r²SCAN+D3(BJ)-ATM run on Lu3Si2N3O4 (space group #119) (remark: doubtful: it includes the strain energy of another functional's geometry) finished: formation enthalpy = -2.48 eV per atom
DFT-HSE06 run on Ga2AlP3 (space group #119) finished: theoretical direct band gap = 2.542 eV
DFT-PBEsol run on MgHg2ZnTe4 (space group #121) finished: C44 = 21.25 GPa, highest Gamma-point phonon wavenumber of the calculated cell = 243.1 cm^-1, ν_VRH = 0.340, vL (polycrystal) = 3.115 km/s, vt (polycrystal) = 1.534 km/s, Debye temperature ΘD from the average sound velocity = 160.8 K
MACE-MPA-0 (machine-learned potential) run on CuInSb (space group P4/nmm) finished: B0 = 55 GPa
TPSSh run on Ag2NaInI4 (space group #10) finished: theoretical direct band gap = 2.584 eV
PBEsol+D3(BJ) run on ordered GaP0.6As0.4 (space group #119) (remark: doubtful: it includes the strain energy of another functional's geometry) finished: formation enthalpy = -0.32 eV per atom
BEEF-vdW run on Cd3PCl3 (space group Pm) finished: volume = 31.3 Å^3/atom [experiment: Cd3PCl3 (P-3m1): volume 25.71 Å³/atom (diffraction)]
DFT-PBEsol run on Y2CuGa (space group #225) finished: B0 = 75 GPa